Calculated properties

CuMnO2 (P-1) was studied in DFT (PBEsol), where its electron effective mass m* equals 0.94 m_0.
VNb2CN2 (P-3m1) was studied in MACE-MPA-0 (machine-learned potential), where its single-crystal elastic constant C44 equals 177.1 GPa, its Poisson's ratio (Hill) equals 0.290, its polycrystalline longitudinal sound velocity equals 7.784 km/s, its transverse elastic wave velocity in the polycrystal equals 4.231 km/s and its Debye characteristic temperature from elastic data equals 645.5 K.
Within MS0, tristrontium aluminate (I4/mmm) (+2.4% biaxial strain in the (100) plane) is found to have a calculated min. direct gap of 2.751 eV. Experiment gives unstrained Sr3Al2O6 (Pa-3) a band gap of 6.3 eV.
Within rev-vdW-DF2, CaCu4Sb2 (P42/mnm) is found to have a DOS near E_F (about ±0.4 eV) of 0.280 states/eV per atom.
Within r²SCAN+SOC, Sc3Au2Ga4 (C2/m) is found to have a formation energy per atom of -0.77 eV atom⁻¹.
Within SevenNet-0+D3(BJ) (machine-learned potential), carbon dioxide (Pbcn) (remark: without LO-TO splitting) is found to have a highest optical phonon frequency at Γ of 2371 cm⁻¹. Experiment gives CO2 (alpha-CO2 (cubic), Pa-3) a highest zone-centre phonon of 2344 cm⁻¹ (film, 65 K, infrared transmission spectroscopy).
Within DFT (PBEsol), SmNaO2 (R-3m) (on the lattice of SmCuO2) is found to have a mean NN distance of 2.027 Å and a ⟨d⟩ from the Na site to its 2 NNs of 1.947 Å.
Within r2SCAN meta-GGA, MnFe4Co4Ni (P4mm) (+1.5% uniaxial strain along [110]) is found to have a DOS near E_F (about ±0.2 eV) of 0.853 states/eV per atom, a near-E_F spin polarization of -58.91 % and a maximum atom-resolved spin moment of 3.118 μB.
RbMnSb (P4/nmm) was studied in rMS-RPBEl (remark: not the ground state), where its DOS near E_F (about ±0.2 eV) equals 0.411 states/eV per atom, its near-E_F spin polarization equals -68.72 % and its maximum atom-resolved spin moment equals 4.352 μB. As measured, it has an ordered moment of 4.22 μB (powder, for Mn, 9.9 K, neutron diffraction).
Within mBEEF, cesium fluorosilicate (Fm-3m) is found to have a calculated electronic band gap of 8.00 eV.
Within DFT (PBEsol), CaGe4O9 (C2) is found to have a calculated electronic band gap of 3.19 eV.
Within r2SCAN meta-GGA, AgPtAu6 (I4/mmm) is found to have a K_0 of 159 GPa.
Hf2CoPd3Ge3 (Amm2) was studied in DFT (PBEsol), where its formation energy per atom equals -0.60 eV atom⁻¹.
Within r2SCAN meta-GGA, ordered Ta0.5Nb0.5RuCo (Imm2) is found to have a mass density of 11.84 g/cc, a mean NN distance of 2.558 Å, a cell parameter a of 4.807 Å, a lattice constant b of 5.004 Å, a cell length c of 6.926 Å and a ⟨d⟩ from the Ta site to its 16 NNs of 2.907 Å.
LaCu3O4 (Pm-3n) (at 4 GPa) was studied in WC, where its DOS near E_F (about ±0.4 eV) equals 0.398 states/eV per atom.
Rh7In (Fm-3m) was studied in PET-OMat-S (machine-learned potential), where its average volume per atom equals 14.7 Å^3/atom.
Within HSE06+D3, ordered Al0.5In0.5SiTe3 (P312) is found to have a mass density of 5.268 g/cc, a mean NN distance of 2.541 Å, a cell parameter a of 6.938 Å, a cell length c of 7.285 Å and an avg. 1NN shell distance (Te site) of 2.503 Å.
C2H8IN (C2/m) (at 4.5 GPa) was studied in rVV10 (remark: doubtful), where its harmonic mean of the directional hole effective masses equals 2.133 m_0.
Within r2SCAN meta-GGA, GaBSb2 (P-4m2) (remark: doubtful: the gap is so narrow that the bands may be crossed or inverted) is found to have a calculated min. direct gap of 0.101 eV.
Within evGW0@PBEsol, ordered W0.75Mo0.25O3 (I4mm) (+2% biaxial strain in the (110) plane, other dimensions held) is found to have a calculated electronic band gap of 1.35 eV.
Hf4Ru3Zn (P4/mmm) (at 4 GPa) was studied in r2SCAN meta-GGA, where its volume strain ε_V equals -2.106 %.
CsCuC2 (P4/mmm) was studied in MGGAC (remark: doubtful), where its harmonic mean of the directional hole effective masses equals 1.057 m_0.
δ-Pd2Al3 (-2% uniaxial strain along [1-100]) was studied in CHGNet 0.3.0 (machine-learned potential), where its average volume per atom equals 16.2 Å^3/atom.
Within PET-MAD-S 1.6 (machine-learned potential), antiperovskite Lu3AlC is found to have a min. optical phonon freq. at Γ (imag. as negative) of 90.91 cm⁻¹.
Within SevenNet-0 (machine-learned potential), Ca2IrO4 (P4/mmm) is found to have a G_VRH of 27.36 GPa, a Young's modulus (Voigt–Reuss–Hill average) of 72.37 GPa, a single-crystal elastic constant C11 of 153.2 GPa, a single-crystal elastic constant C12 of 35.40 GPa, a single-crystal elastic constant C13 of 25.97 GPa and a single-crystal elastic constant C33 of 133.0 GPa.
Within PET-OMat-S (machine-learned potential), YRu (P6_3/mmc) is found to have a formation energy per atom of -0.23 eV atom⁻¹.
TiNbMo3Al3 (Pmm2) was studied in PET-OMat-S (machine-learned potential), where its formation energy per atom equals -0.21 eV atom⁻¹.
Rh7Ag (Fm-3m) was studied in r2SCAN meta-GGA, where its DOS near E_F (about ±0.2 eV) equals 1.458 states/eV per atom.
Within HSE06 hybrid DFT, HfIr (P4/mmm) is found to have a DOS near E_F (about ±0.2 eV) of 0.481 states/eV per atom and a mean Fermi velocity ⟨v_F⟩ of 7.335 10⁵ m/s.
In4B2P5Sb (P3m1) was studied in rMS-RPBEl (remark: doubtful), where its DOS near E_F (about ±0.4 eV) equals 0.141 states/eV per atom.
Within vdW-DF2, MgCoGe (P4/nmm) is found to have a single-crystal elastic constant C33 of 145.2 GPa, a single-crystal elastic constant C44 of 30.42 GPa, a Poisson's ratio (Hill) of 0.298, a polycrystalline longitudinal sound velocity of 4.982 km/s, a transverse elastic wave velocity in the polycrystal of 2.671 km/s and a Debye characteristic temperature from elastic data of 348.3 K.
Within DFT (PBEsol), K2CaPbI6 (Fm-3m) is found to have a n at 193 nm of 1.427, an optical extinction coefficient at a wavelength of 193 nm of 1.446, a long-wavelength refractive index n_∞ averaged over polarisation directions of 2.003 and an extraordinary minus ordinary refractive index of 0.000.